First-principles data

crystal; space group; system; theory; remark; result; experiment
barium triselenide; P4̄2₁m, #113; -; DFT (PBEsol); -; volume 26.9 Å³ per atom; volume 28.15 Å³/atom (diffraction)
NPtTi₂; R3̄m, #166; -; PET-OMat-S (machine-learned potential); -; "shear modulus (Hill average) 99.90 GPa; Young's modulus (Hill average) 257.1 GPa; elastic constant C11 344.8 GPa; elastic constant C12 102.9 GPa; elastic constant C13 131.7 GPa; elastic constant C33 395.1 GPa"; -
lead metatantalate; C2/m, #12; -; DFT (r2SCAN); doubtful; hole mass (harmonic mean over directions) 0.729 m_e; -
BeMg₃S₂Se₂; R3m, #160; -; DFT (PBEsol); -; computed smallest direct gap 2.428 eV; -
AuCl₂CuS₄; C2, #5; -; vdW-DF3-opt2; -; volume 23.3 Å³ per atom; -
TiNi2Pb; Fm-3m; -; DFT (PBEsol); without LO-TO splitting; highest zone-center phonon 185 cm⁻¹; -
CNbZr; P3m1, #156; -; PET-MAD-S 1.6 (machine-learned potential); without LO-TO splitting; highest zone-center phonon 542 cm⁻¹; -
Mo₂NiPtTi₈; I4/mmm, #139; -; DFT (PBEsol); -; "density of states within about 0.4 eV of the Fermi level 1.279 states/eV per atom; highest zone-centre vibration of the computed cell 289.6 cm⁻¹"; -
Na2SnSTe2; P3m1; on the lattice of Ag2SnSTe2; DFT (PBEsol); -; density of states within about 0.2 eV of the Fermi level 0.462 states/eV per atom; -
CdMgSTe; P3m1, #156; uniaxially strained by +1% along [0001]; DFT (PBEsol); -; lowest optical phonon at the zone centre (negative if imaginary) 38.40 cm⁻¹; -
ZrGeO4; Cmmm; -1.5% biaxial strain in the (001) plane; GAM; without LO-TO splitting; highest zone-center phonon 766 cm⁻¹; unstrained ZrGeO4 (I41/a): highest zone-centre phonon 802 cm⁻¹ (powder, Raman spectroscopy)
cuprous phosphate; P4̄3m, #215; -; DFT (PBEsol); -; formation energy -1.06 eV per atom; -
Rh2CuGe; Fm-3m; -; DFT-LDA; -; "density of states within about 0.2 eV of the Fermi level 0.388 states/eV per atom; mean Fermi velocity 5.157 10⁵ m/s"; -
AlCu₂GaI₈; C2, #5; -; DFT (PBEsol); -; formation energy -0.64 eV per atom; -
CaYCd2; Fm-3m; -; HSE12s+SOC; -; volume 27.4 Å³ per atom; -
BrCl₄Cs₂OTa; I4mm, #107; -; hybrid DFT (HSE06); -; computed smallest direct gap 3.563 eV; -
CaNiAgSi2; I-4m2; on the lattice of CaNiCuSi2; DFT (PBEsol); without LO-TO splitting; highest zone-center phonon 490 cm⁻¹; -
antiperovskite BiMg₃N; -; -; DFT (r2SCAN); -; "lattice constant a 4.387 Å; density 5.818 g/cm³; mean distance to the nearest neighbour 2.375 Å"; -
MgCN2; R-3m; +0.75% shear strain between [11-20] and [1-100]; GW (G0W0@r2SCAN); -; computed smallest direct gap 6.864 eV; -
AlCuNi₂; I4/mmm, #139; biaxially strained by +0.5% in the (001) plane; DFT (PBEsol); -; "density of states within about 0.2 eV of the Fermi level 0.319 states/eV per atom; mean Fermi velocity 6.834 10⁵ m/s"; -
Lu; P63/mmc; +1% biaxial strain in the (11-20) plane; rev-vdW-DF2; -; volume 28.1 Å³ per atom; unstrained Lu (P63/mmc): volume 29.69 Å³/atom (diffraction)
CdGa₄Sb₄Te; R3m, #160; -; PET-OMat-S+D3(BJ) (machine-learned potential); -; formation energy -0.12 eV per atom; -
Mg₄Se₅Zn; R3m, #160; uniaxially strained by -1.5% along [11̄00]; hybrid DFT (HSE06); -; "lattice constant a 4.131 Å; lattice constant c 51.36 Å; density 3.619 g/cm³; mean distance to the nearest neighbour 2.534 Å; shortest distance from Mg to its first shell of neighbours 2.551 Å; longest distance from Mg to its first shell of neighbours 2.581 Å"; -
AsBa₂O₆Sc; Fm3̄m, #225; -; DFT (PBEsol); doubtful; hole mass (harmonic mean over directions) 1.204 m_e; -
CHfNTi; Pmn2₁, #31; -; DFT (PBEsol); without LO-TO splitting; highest zone-center phonon 688 cm⁻¹; -
AuFRaSe; P4/nmm, #129; biaxially strained by -0.5% in the (110) plane; B1WC; -; computed band gap 1.11 eV; -
CrMn₂Pd; Fm3̄m, #225; -; DFT (PBEsol); doubtful; magnetic moment 1.19 μB per atom; -
Ba₂CaS₃; Immm, #71; -; DFT (PBEsol); -; bulk modulus 49 GPa; -
CaGa₂PdZn; I4̄m2, #119; -; DFT (r2SCAN); -; "density of states within about 0.2 eV of the Fermi level 0.442 states/eV per atom; Drude plasma energy (mean over directions) 6.248 eV; Drude plasma energy (in the basal plane) 6.204 eV; Drude plasma energy (along c) 6.335 eV; resistivity times mean free path, ρλ (mean over directions) 10.48 10⁻¹⁶ Ω m²; resistivity times mean free path, ρλ (in the basal plane) 10.05 10⁻¹⁶ Ω m²"; -
Ga₂Ge₃La₄Si₃; C2, #5; -; DFT (PBEsol); -; formation energy -0.75 eV per atom; -
AgHf₂; I4/mmm, #139; -; AM05; -; formation energy -0.13 eV per atom; -
monoclinic barium carbonate; P2₁/m, #11; under an applied pressure of 4 GPa; DFT (PBEsol); doubtful: it relaxed to a cell whose proportions differ from the given one's by over 8%; static dielectric constant 7.7; BaCO3 (witherite, Pnma) at ambient pressure: static permittivity 8.53 (at 1 MHz)